Simulation summary

Task: estimate the DFT-PBEsol result for K₂SnH₆ in No. 164.
Answer: formation energy -0.03 eV per atom

Q: What does PBEsol+DMFT give for V₂Sn in No. 139 (+2% biaxial strain in the (100) plane)?
A: The largest long-lived d-shell local moment in the paramagnetic state is 0.222 μB, the largest instantaneous d-shell magnetic moment is 1.935 μB and the quasiparticle mass enhancement is 1.350.

Task: estimate the r2SCAN+D3(BJ)-ATM result for TlGaCl₃F₃ in No. 1.
Answer: conduction-band effective mass 0.67 mₑ

Task: estimate the revPBE0 result for Mg3N2 in P63/mmc (+2% biaxial strain in the (0001) plane).
Answer: theoretical band gap Eg 3.10 eV
Measurements on unstrained Mg3N2 (Ia-3) find a band gap of 2.8 eV.